Within DFT-r2SCAN, NaLiMgO2 (space group P3m1) is found to have a volume of 10.8 Å³/atom.

Ba2BiAt (space group R-3m) was studied in r2SCAN+rVV10, where its volume equals 47.5 Å³/atom.

Within r2SCAN+rVV10, TiMn2Ni3Sb3 (space group Imm2) is found to have a volume of 17.1 Å³/atom.

Experimentally, MnF3 (C2/c) has a volume of 12.55 Å³/atom (diffraction). MnF3 (space group I41/a) was studied in r2SCAN+U, where its volume equals 17.5 Å³/atom.